Crystal	Symmetry	System	Method	Remark	Result	measured
ordered Mg<sub>0.5</sub>Cd<sub>0.5</sub>GeAs<sub>2</sub>	P222<sub>1</sub>, #17	2 + 2 superlattice	PBE+D3(BJ)	doubtful: the gap is so narrow that the bands may be crossed or inverted	theoretical band-gap energy 0.13 eV	-
rock-salt HfN	Fm-3m	-	DFT-r2SCAN	-	Poisson's ratio from the Hill-averaged bulk and shear moduli 0.253; polycrystalline longitudinal sound velocity 6.065 km/s; polycrystalline transverse sound velocity 3.489 km/s; Debye temperature from elastic constants 509.8 K	Poisson's ratio = 0.25 (cubic), Debye temperature = 291 K (NaCl type, 298 K, diffraction, X-ray Debye-Waller factors)
ordered InP<sub>0.5</sub>Sb<sub>0.5</sub>	P-4m2, #115	-	DFT-PBE	-	volume 31.2 Å^3/atom	-
Na2SiO3	Cmc21	-	PBE+D3	-	volume 12.9 Å^3/atom	volume = 12.58 Å³/atom (diffraction)
ordered CdS<sub>0.5</sub>Te<sub>0.5</sub>	P3m1, #156	-	PET-OMat-S (machine-learned potential)	-	volume 31.0 Å^3/atom	-
MgZnHgTe3	Imm2	-	PET-OMAD-S (machine-learned potential)	-	Debye temperature from elastic constants 162.3 K	-
Ga<sub>2</sub>Sr	I4<sub>1</sub>/amd, #141	-	r2SCAN+rVV10	-	near-Fermi-level density of states (DOS, window half-width ≈ 0.4 eV) 0.516 states/eV per atom	-
Si<sub>4</sub>TaTiZr<sub>2</sub>	Pm, #6	2 + 2 superlattice	DFT-PBEsol	-	density 6.792 g/cm^3; nearest-neighbor distance averaged over all atoms 2.529 angstrom; lattice constant a 6.692 angstrom; cell length b 3.722 angstrom; c-axis length 10.28 angstrom; conventional-cell β 90.02 deg	-